Simulation summary

| crystal | symmetry | system | experiment | method | calculated bandgap energy [eV] |
|---|---|---|---|---|---|
| BaBiNaO₆Ti | F4̄3m, cubic | -1% equibiaxial strain in (001) | - | SCAN+rVV10 | 1.3 |
| B₂GaLuO₆ | R3̄, rhombohedral | +3% equibiaxial strain in (0001) | - | LDA | 4.5 |
| GeMgO₃ | P4mm, tetragonal | - | GeMgO3 (Pbca): optical gap 5.68 eV (polycrystal, 295 K, diffuse reflectance) | r2SCAN+D3(BJ) | 2.2 |
| ordered KZn₀.₅Cd₀.₅As | P4̄m2, tetragonal | - | - | HSE06 | 0.8 |
| O₂Zr | P4₂/nmc, tetragonal | applied [100]–[001] shear of +2.25% | unstrained O2Zr (tetragonal, P42/nmc): band gap 5.8 eV | rSCAN | 4.6 |
| CuMoNi₄ | I422, tetragonal | - | - | HSE06 | 0.0 |
| C2H6Hg | P21/c | - | - | HSE06+D3 | 5.3 |
| Hg₂RbSb₂Tl | P3̄m1, trigonal | same cell size and shape as CsTlHg₂Sb₂ | - | PBEsol+D3(BJ) | 0.0 |
| ordered In₀.₂₅Ga₀.₇₅P₀.₅Sb₀.₅ | Cmm2, orthorhombic | uniaxially strained by -1.5% along [100] | - | B3PW91 | 0.8 |
| Rh5Cu2 | Immm | +1.2% uniaxial strain along [001] | - | GGA-PBEsol | 0.0 |
| C₂₂H₁₂N₂O₂S | P1̄, triclinic | - | - | LDA | 0.9 |
| SrSnN2O8 | C2/m | - | - | HSE06 | 4.8 |
| La₂LuO₉Y₃ | P3m1, trigonal | - | - | HSE06@PBE | 5.8 |
| Pb4Si3 | R3m | - | - | HSEsol | 0.0 |
| Sb₂Te₃ | P3̄m1, trigonal | - | Sb2Te3 (rhombohedral, R-3m): band gap 0.3 eV | M05-2X | 2.4 |
| CaPd₂Pt | P4/mmm, tetragonal | - | - | HSE06 | 0.0 |
| HKSn | P2₁/m, monoclinic | - | - | r2SCAN0 | 1.6 |
| BiF₈K₂Lu | P4/mmm, tetragonal | - | - | r2SCANh | 5.4 |
| Mo₂Ta₂W₃ | R3̄m, rhombohedral | - | - | r²SCAN | 0.0 |
| O₂Sr | I4/mmm, tetragonal | uniaxially strained by +2% along [100] | - | GGA-PBEsol | 2.7 |
| F₂GeO₆P₂ | P3̄, trigonal | same cell size and shape as TiP₂O₆F₂ | - | HSE06+D3(BJ) | 6.5 |
| Ag₂AuSn₃ | P6₃/mmc, hexagonal | same cell size and shape as AuCu₂Sn₃ | - | WC | 0.0 |
| Ag₂S₄SnZn | I4̄2m, tetragonal | - | - | GLLB-SC | 1.3 |
| CuK₇O₄ | Imm2, orthorhombic | same cell size and shape as K₇NaO₄ | - | LDA | 0.0 |
| GeMg₃O₈Sn₄ | Pm, monoclinic | at 3 GPa | - | SCAN+rVV10 | 0.5 |
| Na2CO3 | P63/mmc | -0.5% biaxial strain in the (0001) plane | - | LDA | 3.2 |
| Ge₄NiPt | P2₁2₁2, orthorhombic | - | - | optB88-vdW | 0.0 |
| Al₅As₅GaSb | Pmm2, orthorhombic | applied [100]–[010] shear of +3% | - | PBEsol+D3(BJ) | 0.9 |
| Bi₂Hf₆Sn | P6̄2m, hexagonal | - | - | r2SCAN+D3(BJ) | 0.0 |
| Al₂Au₂Ga | Cmc2₁, orthorhombic | - | - | HSEsol | 0.0 |
| Ge₃PbTe₄ | R3m, rhombohedral | at 2 GPa | - | HSE06 | 0.8 |
| InAl5AsSb5 | P3m1 | - | - | B1WC | 1.3 |